Q: What does SevenNet-l3i5 (machine-learned potential) give for VW2Si6 (space group Fmmm, No. 69)?
A: The formation energy is -0.38 eV per atom.

Task: estimate the GGA-PBEsol result for Hf3N2O3 (space group Cmcm) (-2.25% uniaxial strain along [100], other dimensions held).
Answer: electron effective mass 0.82 electron masses

Q: What does GFN1-xTB (tight binding) give for SnSi5Ge6 (space group Pmm2) (+0.75% uniaxial strain along [010])?
A: The volume is 23.9 Å³ per atom.

Task: estimate the HSE result for Pb2BeS2Se (space group P3m1, No. 156).
Answer: computed band gap 0.25 eV

Q: What does r²SCAN give for hexagonal close-packed titanium?
A: The density of states within about 0.2 eV of the Fermi level is 0.902 states/eV per atom, the mean Fermi velocity is 3.017 10⁵ m/s, the shear modulus (Hill average) is 52.69 GPa, the Young's modulus (Hill average) is 137.5 GPa, the elastic constant C11 is 188.5 GPa and the elastic constant C12 is 89.14 GPa.
In experiments on it, the shear modulus is 44.8 GPa (polycrystal, annealed), the Young's modulus is 116 GPa (α, hcp, annealed), the C11 is 162 GPa (hcp, single crystal) and the C12 is 90 GPa (α (hcp), single crystal, 298 K).

Task: estimate the PET-OMAD-S (machine-learned potential) result for cesium hexachloropalladate(IV) (space group Fm-3m, No. 225).
Answer: volume 29.2 Å³ per atom

Task: estimate the GGA-PBEsol result for Sn3GeSi2N8 (space group Pm, No. 6) (+3% equibiaxial strain in (001)).
Answer: computed band gap 1.16 eV

Task: estimate the GGA-PBEsol result for LiCaN (space group Pnma, No. 62) (-1% equibiaxial strain in (001)).
Answer: static dielectric constant 12.9

Task: estimate the DFT-LDA result for TaTi3Se8 (space group P-3m1, No. 164).
Answer: volume 20.0 Å³ per atom

Q: What does MACE-MPA-0+D3(BJ) (machine-learned potential) give for LiInO2 (space group I41/amd) (+1.5% biaxial strain in the (001) plane)?
A: The volume is 11.1 Å³ per atom.

Q: What does HSE give for GaB2As3 (space group P3m1, No. 156) (with the lattice vectors of AlB2As3)?
A: The computed smallest direct gap is 1.324 eV.

Task: estimate the GGA-PBEsol result for ScTiO3 (space group R-3c, No. 167).
Answer: volume 10.7 Å³ per atom

Q: What does PBE+U give for GdMn6GaGe5 (space group P6mm, No. 183)?
A: The formation energy is -0.27 eV per atom.

Task: estimate the PBE+U result for Sr3FeSi5O14 (space group P1, No. 1).
Answer: formation energy -3.20 eV per atom

Q: What does HSE03 give for ordered Ge0.25Si0.75 (space group R3m, No. 160)?
A: The computed smallest direct gap is 1.554 eV.

Task: estimate the PW91 result for VFeC (space group P3m1, No. 156) (uniaxial [0001] strain of +0.8%).
Answer: density of states within about 0.2 eV of the Fermi level 0.897 states/eV per atom, mean Fermi velocity 2.350 10⁵ m/s, spin polarisation near the Fermi level 20.52 % and largest spin moment on one atom 1.117 μB

Q: What does GGA-PBE give for thortveitite-type copper pyrophosphate?
A: The volume is 11.8 Å³ per atom.
Measurements on it find a volume of 10.91 Å³/atom (diffraction).

Q: What does rigid-ion Morse (force field) give for zinc aluminate spinel (space group Fd-3m, No. 227) (+3% equibiaxial strain in (001))?
A: The volume is 9.5 Å³ per atom.
When unstrained ZnAl2O4 (Fd-3m) is measured, the volume is 9.46 Å³/atom (diffraction).

Task: estimate the DFT-LDA result for ordered Ca0.5Sr0.5O (space group P4/mmm, No. 123).
Answer: highest zone-centre vibration of the computed cell 400.5 cm⁻¹

Q: What does r²SCAN give for W2MoCrC4 (space group Pmm2, No. 25) (Pmm2 ordered phase, 44% dissimilar pairs)?
A: The density of states within about 0.4 eV of the Fermi level is 0.227 states/eV per atom.

Q: What does GFN1-xTB (tight binding) give for Ga2AlAs3 (space group P3m1) (+2.4% biaxial strain in the (0001) plane)?
A: The energy relative to the unstrained cell is 9.249 meV/atom and the mean in-plane stress, positive in tension is 2.606 GPa.

Task: estimate the HSE result for ordered Mg0.25Zn0.75Te (space group Amm2, No. 38) (+1.5% biaxial strain in (001), no Poisson relaxation).
Answer: computed smallest direct gap 2.004 eV
In the lab, unstrained Mg0.25Zn0.75Te (alloy, F-43m) shows a band gap of 2.4 eV (UV-vis-NIR transmittance).

Q: What does DFT-LDA give for Al2Cu (space group P4/mmm, No. 123)?
A: The formation energy is -0.06 eV per atom.
When Al2Cu (I4/mcm) is measured, the formation enthalpy is -9.75 kcal/mol (298 K).

Q: What does HSE give for scandium nitride (space group P6_3mc, No. 186) (with the lattice vectors of InN)?
A: The computed band gap is 4.10 eV.
When unstrained ScN (Fm-3m) is measured, the band gap is 0.9 eV.